Computed values

Task: estimate the GFN1-xTB (tight binding) result for trigonal Ga4Al2PAs5 [#156].
Answer: atomic volume 22.9 A^3/atom

Q: What does r²SCAN give for thortveitite-type Cd2V2O7 (under biaxial strain of -2.4% in the (001) plane)?
A: The theoretical minimum direct energy gap is 2.896 eV.

Task: estimate the GGA-PBE result for LaGdO2S [P3m1] (-3% uniaxial strain along [11-20]).
Answer: maximum spin magnetic moment on a single atom 6.772 μ_B, energy relative to the unstrained structure 6.898 meV per atom and σ (uniaxial, tension positive) -3.876 GPa

Q: What does GFN1-xTB (tight binding) give for 2H-WSe2 [P63/mmc] (+2% biaxial strain in the (0001) plane, other dimensions held)?
A: The theoretical electronic band gap is 1.41 eV.
Experiment gives unstrained WSe2 (2H, P63/mmc) a band gap of 1.2 eV (bulk, indirect).

Task: estimate the DFT-LDA result for GaBPSb [P3m1] (+1.6% biaxial strain in the (10-10) plane, other dimensions held).
Answer: lowest optical-branch frequency at the BZ center (negative for an imaginary mode) 78.01 cm-1

Task: estimate the GGA-PBEsol result for Cs2PdF6 [Fm-3m] (+2% uniaxial strain along [111], other dimensions held).
Answer: theoretical minimum direct energy gap 2.328 eV

Task: estimate the SevenNet-0 (machine-learned potential) result for cubic PbSnHfRuO6 [#216].
Answer: lowest optical-branch frequency at the BZ center (negative for an imaginary mode) -195.0 cm-1

Q: What does rVV10 give for ScPbPBr2 [P-6m2] (at 3 GPa)?
A: The lowest optical-branch frequency at the BZ center (negative for an imaginary mode) is -135.9 cm-1.

Q: What does r²SCAN give for orthorhombic Ir-Pt compound IrPt7 [#65]?
A: The DOS within ~0.2 eV of E_F is 1.573 states/eV per atom.

Q: What does r²SCAN give for tetragonal hafnium zirconium tin oxide Hf2ZrSnO8 [#121]?
A: The atomic volume is 11.3 A^3/atom.

Q: What does PBE+D2 give for wurtzite GaP [P63mc]?
A: The atomic volume is 19.9 A^3/atom.
In experiments on GaP (F-43m), the volume is 20.24 Å³/atom (diffraction).

Task: estimate the vdW-DF-C09 result for a 2D sheet of molybdenum tin telluride Mo3SnTe8.
Answer: theoretical electronic band gap 0.00 eV

Task: estimate the SevenNet-0 (machine-learned potential) result for α-PbO2-type TiO2.
Answer: atomic volume 10.5 A^3/atom
Experiment gives TiO2 (P42/mnm) a volume of 10.41 Å³/atom (diffraction).

Task: estimate the SCAN result for cubic PbTiO3 [Pm-3m] (started as Pm-3m) (remark: doubtful: it includes the strain energy of another functional's geometry).
Answer: relative energy vs. the I4/m polymorph 15.91 meV per atom

Q: What does PBE+D3(BJ) give for monoclinic Al6AsP2Sb3 [#8] ([001] axis strained uniaxially by +1.6%)?
A: The theoretical electronic band gap is 0.31 eV.

Q: What does SCAN give for orthorhombic ruthenium cobalt nickel silicide RuCo2NiSi8 [#47]?
A: The DOS within ~0.4 eV of E_F is 0.322 states/eV per atom.